Q: What does AM05 give for Z phase (TaCrN)?
A: The density of states N(E) averaged over approximately EF ± 0.2 eV is 0.355 states/eV per atom.

Task: estimate the DFT-PBEsol result for rhombohedral ordered Rb₀.₈Li₀.₂I (R3̄m, No. 166).
Answer: bulk elastic modulus 13 GPa

Q: What does DFT-PBEsol give for tetragonal LaGd₂In (P4/mmm, No. 123) (remark: not the ground state)?
A: The magnetization M is 3.7 μ_B/atom.

Task: estimate the WC result for tetragonal V₂Pd (P4/nmm, No. 129) (remark: doubtful: it includes the strain energy of another functional's geometry).
Answer: E_f -0.2 eV per atom

Task: estimate the DFT (r2SCAN) result for trigonal LiHf₂N₃ (P3̄m1, No. 164).
Answer: electron effective mass 0.64 m_0

Q: What does DFT-PBEsol give for tetragonal Fe₂Ni₃Ag (P4/mmm, No. 123)?
A: The density ρ is 9.346 g/cm^3, the mean NN distance is 2.470 angstrom, the lattice parameter a is 2.562 angstrom, the lattice parameter c is 10.71 angstrom and the average distance from the Ag site to its 12 nearest neighbors is 2.661 angstrom.

Task: estimate the PBEsol+SOC result for Heusler YPd₂Sn.
Answer: density of states N(E) averaged over approximately EF ± 0.2 eV 0.522 states/eV per atom and mean magnitude of the group velocity on the Fermi surface 5.101 10⁵ m/s

Q: What does hybrid DFT (HSE06) give for orthorhombic HfGeO₄ (Cmmm, No. 65)?
A: The computed minimum direct energy gap is 3.392 eV.

Task: estimate the DFT-PBEsol result for cubic Ba₂ZrSnO₆ (Fm3̄m, No. 225).
Answer: lowest optical phonon frequency at Γ (imaginary shown as negative) 35.08 cm⁻¹

Task: estimate the DFT-PBEsol result for Sc2TiNbGe2 (P-4m2).
Answer: E_f -0.7 eV per atom

Q: What does DFT-PBEsol give for In3GaAl2P4As2 (Cm)?
A: The electron effective mass is 0.08 m_0.

Q: What does MS1 give for 1T-VS₂ (P3̄m1, No. 164)?
A: The density of states N(E) averaged over approximately EF ± 0.4 eV is 0.520 states/eV per atom, the spin polarization near EF is 78.76 % and the maximum local spin moment is 1.200 μ_B.

Q: What does LDA (VWN) give for MnPt2Ni9 (P-3m1)?
A: The density of states N(E) averaged over approximately EF ± 0.4 eV is 1.438 states/eV per atom, the spin polarization near EF is -31.22 % and the maximum local spin moment is 3.296 μ_B.

Task: estimate the DD-r2SCANH result for orthorhombic YInO₃ (Pnma, No. 62) (-0.8% biaxial strain in the (010) plane).
Answer: computed band gap 5.4 eV
Experiment gives unstrained YInO3 (P63cm) a band gap of 3.8 eV (powder, diffuse reflectance edge).

Q: What does vdW-DF3-opt1 give for tetragonal In₃Ga₂Al₂Sb₇ (I4̄m2, No. 119)?
A: The E_f is -0.1 eV per atom.

Task: estimate the DFT-PBEsol result for trigonal NbTa₃CN₃ (P3m1, No. 156).
Answer: computed band gap 0.0 eV

Task: estimate the HSE06+BSE result for tetragonal Rb₂Cd₂F₄BrCl (I4mm, No. 107) (at 0.5 GPa).
Answer: refractive index at λ = 589 nm from the Bethe–Salpeter equation 1.730

Task: estimate the DFT (LDA) result for rhombohedral Ba₂CoGa (R3m, No. 160) (remark: doubtful).
Answer: mean magnitude of the group velocity on the Fermi surface 2.209 10⁵ m/s

Task: estimate the DFT-PBEsol result for monoclinic InAlGaP₃ (Cc, No. 9) (remark: doubtful).
Answer: electron effective mass 0.35 m_0

Task: estimate the hybrid DFT (HSE06) result for hexagonal ordered Zr₀.₅Ti₀.₅N (P6̄m2, No. 187).
Answer: computed band gap 0.0 eV

Task: estimate the DFT-PBEsol result for hexagonal Mo₂SnC (P6̄m2, No. 187) (remark: without LO-TO splitting).
Answer: top zone-centre optical mode 595 cm⁻¹

Q: What does hybrid DFT (HSE06) give for tetragonal SrMg₂In₂ (I4/mmm, No. 139)?
A: The computed band gap is 0.0 eV.

Q: What does PET-OMAD-S (machine-learned potential) give for cubic HfZr₃CN₃ (Pm3̄m, No. 221)?
A: The mean atomic volume is 12 Å³/atom.

Q: What does PBEsol+D4+SOC give for tetragonal Ca₂SeF₂ (I4/mmm, No. 139)?
A: The lowest optical phonon frequency at Γ (imaginary shown as negative) is 99.92 cm⁻¹.

Q: What does r2SCAN+rVV10 give for monoclinic BiBr₃ (C2/m, No. 12) (remark: without LO-TO splitting)?
A: The top zone-centre optical mode is 167 cm⁻¹.

Q: What does hybrid DFT (HSE06) give for monoclinic Fr₆H₂Br₃Cl (Cm, No. 8)?
A: The enthalpy of mixing ΔH_mix from the P3̄m1 end members Fr₃HCl₂ and Fr₃HBr₂ is 1.223 meV/atom.

Task: estimate the DFT-PBEsol result for monoclinic Cu₃AuSb₈ (C2/m, No. 12).
Answer: E_f 0.0 eV per atom

Q: What does DFT (r2SCAN) give for cubic ZnZrIrNi (F4̄3m, No. 216) (on the lattice of MgZrIrNi)?
A: The mean NN distance is 2.736 angstrom and the average distance from the Zn site to its 8 nearest neighbors is 2.736 angstrom.

Q: What does hybrid DFT (HSE06) give for half-Heusler TiPtGe (F4̄3m, No. 216)?
A: The computed band gap is 1.6 eV.

Task: estimate the DFT (r2SCAN) result for cubic Ba₂FeInO₆ (Fm3̄m, No. 225) (remark: not the ground state).
Answer: magnetization M 0.3 μ_B/atom

Task: estimate the MACE-MPA-0 (machine-learned potential) result for NaLaSnO4 (P4/nmm).
Answer: lowest optical phonon frequency at Γ (imaginary shown as negative) -31.75 cm⁻¹

Q: What does DFT-PBEsol give for tetragonal RbKMgH₄ (I4mm, No. 107) (at 5 GPa)?
A: The static dielectric constant κ is 7.